{"compound": "Rb₄OBr₂", "space_group": "I4/mmm", "method": "hybrid DFT (HSE06)", "length of lattice vector a [Å]": 5.482, "lattice constant c [Å]": 17.38, "crystal density [g/cm^3]": 3.292, "average distance from each atom to its closest neighbor [Å]": 2.941, "minimum interatomic distance [Å]": 2.679, "observed": "a = 5.444, c = 17.25 Å (diffraction)"}
{"compound": "Nb₆FeSn", "space_group": "Pm3̄", "system": "Sb_Sn defect, on 1 of 4 sublattice sites", "method": "DFT (r2SCAN)", "remark": "doubtful: the cells may be in different spin or electronic states, so their differences needn't come from the stated change", "length of lattice vector a [Å]": 5.208, "⟨d_NN⟩ (dopant site, 12-fold coordination) [Å]": 2.927, "atomic volume change ΔΩ/Ω_0 [%]": 1.536}
{"compound": "Na₂ThF₆", "space_group": "P3̄1m", "system": "(112̄0) surface plane, thickness t = 5.6 Å", "method": "hybrid DFT (HSE06)", "conduction band minimum below the vacuum level [eV]": 1.36}
{"compound": "hexagonal tantalum disilicide", "method": "DFT (r2SCAN)", "density of states N(E) averaged over approximately E_F ± 0.2 eV [states/eV per atom]": 0.307}
{"compound": "Tl₂Sn₂S₃", "space_group": "C2/c", "system": "neutral Vac_S defect (2-fold site), simulation box of 28 atoms", "method": "DFT (r2SCAN)", "average outward breathing displacement of the defect's nearest neighbours [Å]": -0.264, "largest displacement magnitude among host-lattice atoms [Å]": 0.323}
{"compound": "Mn2CuAs2O8", "space_group": "P-1", "system": "neutral O vacancy (site 4 of 4), 26-atom cell, from the pure elements", "method": "hybrid DFT (HSE06)", "remark": "doubtful: it includes the strain energy of another functional's geometry", "E_f [eV]": 2.62}
{"compound": "Ta₁₁W", "space_group": "Cmmm", "system": "(010) surface plane, thickness t = 13.9 Å", "method": "DFT (PBEsol)", "surface formation energy [J m-2]": 2.65}
{"compound": "Cu4Ga3AlO8", "space_group": "P2/m", "system": "Ag substituting for Cu (site 1 of 2), 1 in 8", "method": "r2SCAN+rVV10+SOC", "remark": "doubtful: it includes the strain energy of another functional's geometry", "substitution energy E_sub [eV]": 0.57}
{"compound": "Y₅S₇", "space_group": "C2/m", "method": "DFT-LDA", "density of states N(E) averaged over approximately E_F ± 0.4 eV [states/eV per atom]": 0.174}
{"compound": "CoCu₃Al₄", "space_group": "P4/mmm", "method": "SOGGA", "density of states N(E) averaged over approximately E_F ± 0.4 eV [states/eV per atom]": 0.297, "near-E_F spin polarization [%]": -9.10, "max. atomic spin moment m_s [Bohr magnetons]": 0.487}
{"compound": "Mn₅FeGeGa", "space_group": "Amm2", "method": "SevenNet-0 (machine-learned potential)", "remark": "doubtful", "mixing energy relative to Mn₆GeGa and Fe₆GeGa in the Amm2 structure [meV/atom]": 7.080}
{"compound": "Ga2BP2Sb", "space_group": "F222", "method": "DFT (r2SCAN)", "crystal density [g/cm^3]": 4.733, "average distance from each atom to its closest neighbor [Å]": 2.278, "average distance d_avg from Sb to the 4 nearest atoms [Å]": 2.543}
{"compound": "TiCrIr₆", "space_group": "P6̄m2", "system": "neutral Cr_Ir defect (site 2 of 2), simulation box of 24 atoms", "method": "DFT (r2SCAN)", "average outward breathing displacement of the defect's nearest neighbours [Å]": -0.002, "largest displacement magnitude among host-lattice atoms [Å]": 0.049}
{"compound": "LaTa2N4", "space_group": "Cmcm", "system": "Y substituting for La, 1 in 6", "method": "BEEF-vdW", "density of states N(E) averaged over approximately E_F ± 0.4 eV [states/eV per atom]": 0.176}
{"compound": "ScRuGa3", "space_group": "Pm-3m", "system": "Sn substituting for Ga (14-fold site), 1 in 18", "method": "DFT (PBEsol)", "substitution energy E_sub [eV]": -0.13}
{"compound": "In₂GaN₃", "space_group": "C222₁", "method": "DFT (r2SCAN)", "length of lattice vector a [Å]": 4.856, "unit-cell edge length b [Å]": 14.40, "lattice constant c [Å]": 4.824}
{"compound": "RbAu₃Se₂", "space_group": "P3̄m1", "method": "vdW-DF", "computed VBM–CBM gap [eV]": 1.67}
{"compound": "In₂GaSe₂S", "space_group": "P3m1", "system": "neutral Vac_Ga defect (site 1 of 2), simulation box of 36 atoms", "method": "r2SCAN+D3(BJ)", "average outward breathing displacement of the defect's nearest neighbours [Å]": -0.555, "largest displacement magnitude among host-lattice atoms [Å]": 1.136}
{"compound": "ordered Al₀.₇₅In₁.₂₅O₃", "space_group": "Imm2", "method": "DFT (PBEsol)", "ε_s": 19.6}
{"compound": "Sc₃GeTe₂", "space_group": "Fddd", "system": "(001) surface plane, thickness t = 12.0 Å", "method": "DFT-LDA", "density of states N(E) averaged over approximately E_F ± 0.2 eV [states/eV per atom]": 0.647}
{"compound": "Zr₄CuGa", "space_group": "I422", "system": "neutral Zr_Ga defect, 24-atom simulation cell, with respect to the elemental phases", "method": "DFT (r2SCAN)", "E_f [eV]": 2.32}
{"compound": "V₃PO₇", "space_group": "R3m", "system": "(112̄0) surface plane, thickness t = 4.0 Å", "method": "HISS", "max. atomic spin moment m_s [Bohr magnetons]": 1.979}
{"compound": "LaN2", "space_group": "I4/mmm", "method": "DFT (PBEsol)", "density of states N(E) averaged over approximately E_F ± 0.4 eV [states/eV per atom]": 0.579}
{"compound": "ZrSHCl", "space_group": "R3m", "system": "sheet, 1-layer", "method": "PET-OMat-S+D3(BJ) (machine-learned potential)", "cleavage energy [J m-2]": 0.37}